{"formula": "Pt6GeSi2", "sg": "No. 174", "case": "at 9 gigapascals", "xc": "GGA-PBEsol", "lattice constant a [Å]": 6.491, "lattice constant c [Å]": 3.481, "density [g/cm³]": 16.99, "mean distance to the nearest neighbour [Å]": 2.443, "mean distance from the Pt site to its first shell of neighbours [Å]": 2.658}
{"formula": "ordered MgS0.5Se0.5", "sg": "No. 115", "case": "(001) biaxial strain, ε = +1.2%", "xc": "GGA-PBE", "lattice constant a [Å]": 4.182, "lattice constant c [Å]": 5.736, "density [g/cm³]": 2.643, "mean distance to the nearest neighbour [Å]": 2.514, "shortest distance from Se to its first shell of neighbours [Å]": 2.581, "longest distance from Se to its first shell of neighbours [Å]": 2.581}
{"formula": "WMoS2Se2", "sg": "P3m1", "xc": "PBE+D3(BJ)", "lattice constant a [Å]": 3.212, "lattice constant c [Å]": 24.83, "density [g/cm³]": 7.511, "mean distance to the nearest neighbour [Å]": 2.458, "shortest distance from W to its first shell of neighbours [Å]": 2.412, "longest distance from W to its first shell of neighbours [Å]": 2.530}
{"formula": "ruthenium cobalt platinum silicide RuCoPtSi6", "sg": "No. 156", "xc": "GGA-PBEsol", "lattice constant a [Å]": 3.867, "lattice constant c [Å]": 9.977, "density [g/cm³]": 6.730, "mean distance to the nearest neighbour [Å]": 2.345}
{"formula": "Ag2Cu2OS", "sg": "No. 35", "xc": "GGA-PBE", "lattice constant a [Å]": 6.300, "lattice constant b [Å]": 7.700, "lattice constant c [Å]": 4.733, "density [g/cm³]": 5.655, "mean distance to the nearest neighbour [Å]": 1.990, "shortest distance from S to its first shell of neighbours [Å]": 2.120}
{"formula": "Ga6PN5", "sg": "No. 157", "case": "(0001) biaxial strain, ε = +0.5%", "xc": "GGA-PBEsol", "lattice constant a [Å]": 5.729, "lattice constant c [Å]": 5.352, "density [g/cm³]": 5.668, "mean distance to the nearest neighbour [Å]": 1.986, "shortest distance from P to its first shell of neighbours [Å]": 2.275, "longest distance from P to its first shell of neighbours [Å]": 2.298}
{"formula": "Sn3S4Se2", "sg": "No. 8", "xc": "PBE+D3(BJ)", "lattice constant a [Å]": 19.34, "lattice constant b [Å]": 3.727, "lattice constant c [Å]": 5.885, "density [g/cm³]": 5.030, "mean distance to the nearest neighbour [Å]": 2.614, "β of the conventional cell [°]": 90.03}
{"formula": "Bi-Pd compound Bi2Pd", "sg": "No. 139", "case": "(001) biaxial strain, ε = +2.4%", "xc": "PBE+D3(BJ)", "lattice constant a [Å]": 3.455, "lattice constant c [Å]": 12.33, "density [g/cm³]": 11.83, "mean distance to the nearest neighbour [Å]": 2.984, "shortest distance from Pd to its first shell of neighbours [Å]": 2.984, "longest distance from Pd to its first shell of neighbours [Å]": 2.984, "experiment": "unstrained Bi2Pd (β, I4/mmm): density = 11.87 g/cm³ (X-ray density); unstrained Bi2Pd (body-centred tetragonal beta phase, I4/mmm): a = 3.362, c = 12.983 Å"}
{"formula": "molybdenum vanadium sulfide MoVS4", "sg": "No. 187", "case": "(0001) biaxial strain, ε = +0.5%", "xc": "PBE+D3(BJ)", "lattice constant a [Å]": 3.161, "lattice constant c [Å]": 11.79, "density [g/cm³]": 4.478, "mean distance to the nearest neighbour [Å]": 2.375, "shortest distance from Mo to its first shell of neighbours [Å]": 2.401, "longest distance from Mo to its first shell of neighbours [Å]": 2.401}
{"formula": "rock-salt TiN", "xc": "GGA-PBEsol", "lattice constant a [Å]": 4.205, "density [g/cm³]": 5.529, "mean distance to the nearest neighbour [Å]": 2.102, "experiment": "a = 4.238 Å (NaCl type), density = 5.43 g/cm³ (theoretical (fully dense) value)"}
{"formula": "Ba2CoSe2O6Cl2", "sg": "No. 58", "xc": "GGA-PBEsol", "lattice constant a [Å]": 6.768, "lattice constant b [Å]": 12.50, "lattice constant c [Å]": 5.343, "density [g/cm³]": 4.838, "mean distance to the nearest neighbour [Å]": 2.015, "shortest distance from Co to its first shell of neighbours [Å]": 2.035, "experiment": "a = 6.763, b = 12.645, c = 5.387 Å (293 K, diffraction, on the paper's own axes)"}
{"formula": "Ba3CoSi2O8", "sg": "No. 164", "xc": "PBE+U", "lattice constant a [Å]": 5.665, "lattice constant c [Å]": 7.336}
{"formula": "Zr2Ge2TeO", "sg": "No. 99", "case": "at 7.5 gigapascals", "xc": "GGA-PBE", "lattice constant a [Å]": 3.469, "lattice constant c [Å]": 8.845, "density [g/cm³]": 7.355, "mean distance to the nearest neighbour [Å]": 2.588, "shortest distance from Zr to its first shell of neighbours [Å]": 2.491, "longest distance from Zr to its first shell of neighbours [Å]": 2.858}
{"formula": "V2Ag9Al3", "sg": "P-3m1", "xc": "GGA-PBE", "lattice constant a [Å]": 5.788, "lattice constant c [Å]": 9.063}
{"formula": "NiAs-type TiSb", "sg": "P63/mmc", "xc": "GGA-PBEsol", "lattice constant a [Å]": 3.981, "lattice constant c [Å]": 6.210, "density [g/cm³]": 6.610, "mean distance to the nearest neighbour [Å]": 2.774, "shortest distance from Sb to its first shell of neighbours [Å]": 2.774, "longest distance from Sb to its first shell of neighbours [Å]": 2.774, "experiment": "a = 4.103, c = 6.284 Å (diffraction)"}
{"formula": "ordered Sn0.25Si0.75O2", "sg": "No. 5", "case": "uniaxial [001] strain of -0.5%", "xc": "DFT-LDA", "lattice constant a [Å]": 7.011, "lattice constant b [Å]": 6.947, "lattice constant c [Å]": 7.041, "density [g/cm³]": 3.205, "mean distance to the nearest neighbour [Å]": 1.645, "shortest distance from Si to its first shell of neighbours [Å]": 1.612}